Computed values

* MgZnO₂ (space group P-4m2), -1.5% (001) biaxial strain: r2SCAN theoretical energy gap 2.5 eV [observed: MgZnO2 (alloy, P63mc): band gap = 4.5 eV (film)]
* ScGa₃O₆ (space group Cm): PBEsol theoretical energy gap 2.7 eV
* HfZr₂S₅Se (space group P3m1): LDA theoretical energy gap 0.3 eV
* Ba₂YTaF₁₂ (space group C222), +1% uniaxial strain parallel to [010]: HSE06@PBE theoretical energy gap 7.3 eV
* TaWN₂ (space group Pmm2), +3% biaxial (100) strain at constant perpendicular cell length: rev-vdW-DF2 theoretical energy gap 0.0 eV
* CuNi₄FeS₈ (space group F-43m): PBE theoretical energy gap 0.0 eV
* TaCo₂Ni (space group Pmm2): PBE theoretical energy gap 0.0 eV
* Sc₂BiAlO₆ (space group P-6m2): WC theoretical energy gap 1.9 eV
* PbTiO₃ (space group Amm2): GLLB-SC theoretical energy gap 3.7 eV
* Ga₂AlBN₄ (space group Cm), pressurized to 1.5 GPa: rVV10 theoretical energy gap 1.8 eV
* Nb₂CN (space group Cmmm), P4/mmm ordered phase: WC theoretical energy gap 0.0 eV
* rock-salt LiCl, +2% strain along [111], no Poisson relaxation: r2SCAN theoretical energy gap 7.1 eV [observed: unstrained LiCl (rock salt, Fm-3m): band gap = 9.4 eV (mostly low-temperature values)]